DFT results

crystal & space group & case & theory & result & experiment \\
\hline
LaNi3Cu2 & P6/mmm & (10-10) surface, no spin & DFT-PBEsol & γ$_{surf}$ 1.80 J m⁻² & - \\
L12 ScGa$_3$ & No. 221 & - & DFT (r2SCAN) & volume per atom 16.9 Å^3/atom & volume 17.17 Å³/atom (diffraction) \\
monoclinic In4 S2 Se3 & No. 12 & - & HSEsol & volume per atom 24.0 Å^3/atom & - \\
karrooite (magnesium dititanate) & No. 63 & vanadium substituting for Mg & the study of a defect in HSE06 (with r2SCAN's lattice and size correction) & HSE06 depth of the defect's deepest level from the nearer band edge 2.11 eV & - \\